Simulation summary

| Formula | Symmetry | Case | Theory | Remark | Volume [Å³ per atom] | experimental value |
|---|---|---|---|---|---|---|
| Ni3Sb | Pm-3m | - | DFT (r2SCAN) | - | 12.6 | Ni3Sb (Pmmn): volume = 13.02 Å³/atom (diffraction) |
| Au2ZnCl4 | I-4 | - | DFT (r2SCAN) | - | 24.8 | - |
| InGeS3 | C2/m | under biaxial strain of -2% in the (001) plane | rVV10 | - | 23.3 | - |
| AgAuCuPSe4 | I-4 | - | DFT (PBEsol) | - | 22.5 | - |
| La2NiGe3 | Pmm2 | - | DFT (r2SCAN) | - | 22.3 | - |
| AuSn2 | C2/m | - | DFT (PBEsol) | - | 23.2 | AuSn2 (Pbca): volume = 23.88 Å³/atom (diffraction) |
| NbNiPd | I4mm | - | r2SCAN+rVV10 | - | 14.4 | - |
| Td-tungsten diselenide | - | - | DFT (LDA) | - | 20.1 | WSe2 (P63/mmc): volume = 20.26 Å³/atom (diffraction) |
| Ru2Si | Fm-3m | at 4 GPa | CHGNet 0.3.0 (machine-learned potential) | - | 15.0 | - |
| HfGaSb | P4/nmm | - | OFR2 | - | 20.7 | - |
| Na2TlPSe4 | I-42m | - | hybrid DFT (HSE06) | - | 28.9 | - |
| NaLi5O6 | Cm | - | DFT (PBEsol) | - | 9.4 | - |
| LiBeSb | F-43m | - | DFT (r2SCAN) | - | 18.3 | LiBeSb (P63mc): volume = 16.78 Å³/atom (diffraction) |
| CdGaBiSe | R3m | - | hybrid DFT (HSE06) | - | 30.5 | - |
| InGa4As2Sb3 | Imm2 | under biaxial strain of -1% in the (001) plane | HISS | - | 26.7 | - |
| In2Al2N3Sb | Pm | under biaxial strain of +3% in the (100) plane | hybrid DFT (HSE06) | - | 17.2 | - |
| MgPb2I6 | C2/m | +3% uniaxial strain along [010] | HSE06+D3(BJ) | - | 38.4 | - |
| ZnGeSe3 | R-3 | - | r2SCAN+D3(BJ) | - | 22.4 | - |
| MgZr2Rh | P4mm | under uniaxial strain of +1% in the [110] direction | DFT (r2SCAN) | - | 19.7 | - |
| CuAuCdSiTe4 | I-4 | - | DFT (LDA) | - | 27.6 | - |
| GeSi5 | Cmc21 | - | PET-OMAD-S (machine-learned potential) | - | 21.9 | - |
| Pd5Tl | Cmmm | - | PET-OMat-S (machine-learned potential) | - | 16.4 | - |
| Ti2Fe3S4 | Cm | - | DFT (r2SCAN) | doubtful | 15.7 | - |
| rock-salt zinc sulphide | - | - | r2SCAN+rVV10 | - | 16.0 | ZnS (4-layer polytype, P63mc): volume = 19.81 Å³/atom (diffraction) |
| PdAuIn2 | P4/mmm | - | DFT (PBEsol) | - | 18.3 | - |
| Ga3AlN3Sb | Cm | - | BEEF-vdW | - | 15.2 | - |
| CsKIn2O2 | Cm | - | hybrid DFT (HSE06) | - | 26.2 | - |
| MnGaSi | P4/nmm | - | PET-OMat-S (machine-learned potential) | - | 12.4 | - |
| Mg3ZnO4 | Pm | - | DFT (PBEsol) | - | 11.9 | - |
| MnCd3Te4 | P-43m | - | DFT (r2SCAN) | not the ground state | 34.3 | - |
| Pt3Cu2 | R-3m | at 16 GPa | HSEsol | - | 12.9 | - |
| Cu2SnSb | R3m | - | MACE-MPA-0 (machine-learned potential) | - | 20.6 | - |